According to LDA, CuPbTe₂ (P4/mmm, tetragonal) has a calculated energy band gap of 0.00 eV. At the r2SCAN+rVV10 level, CuCdPb2O4 (P4mm) shows a V/N of 15.7 Å3/atom. At the r2SCAN level, D019 SnFe₃ (P6₃/mmc, hexagonal) shows a DOS near EF (about ±0.2 eV) of 0.552 states/eV per atom, a spin polarization around the Fermi energy of -31.95 % and a largest single-site spin moment (m_max) of 2.721 Bohr magnetons. Measurements on it find an ordered moment of 2.27 μB (single crystal, for Fe, 2 K, SQUID saturation magnetisation per Fe). According to RPBE, VNbO₅ (Cm, monoclinic) (-3.6% equibiaxial strain in (001), other strain components zero) has an effective mass of electrons of 1.58 m₀. At the PBE level, GeSi₂N₄ (Pm, monoclinic) (remark: doubtful: it includes the strain energy of another functional's geometry) shows a formation enthalpy of -0.77 eV atom⁻¹. At the BLYP level, Nb₂VTaS₁₀ (Cm, monoclinic) shows a V/N of 25.3 Å3/atom. At the MEAM (force field) level, Ti3Pt (Pm-3n) shows a V/N of 16.5 Å3/atom. Experiment gives it a volume of 15.91 Å³/atom (diffraction). According to LDA+U, Cr4OTe3Cl4 (Pmm2) has a net magnetization of 1.12 Bohr magnetons per atom. According to r2SCAN+D3(BJ), ordered Sb₂Se₀.₅Te₂.₅ (Cm, monoclinic) (pressurized to 4 GPa) has a V/N of 28.5 Å3/atom. According to SevenNet-l3i5 (machine-learned potential), Cu₂Ni₂Co (R3m, rhombohedral) (biaxial ε∥ = +1%, (0001) plane) has a ΔE vs. the undeformed cell of 2.463 meV atom⁻¹ and an average of the two in-plane principal stresses (tension taken as positive) of 3.406 GPa. At the PBEsol+D3(BJ) level, ordered In₀.₅Al₀.₅P (P-4m2, tetragonal) shows a calculated Eg (direct) of 1.725 eV. As measured, In0.5Al0.5P (zincblende random alloy, F-43m) has a smallest direct gap of 2.6 eV (film, low-temperature optical absorption). According to HSE06, PdCuNa₄F₈ (P-1, triclinic) (biaxial ε∥ = +1.6%, (100) plane) has a calculated energy band gap of 3.36 eV.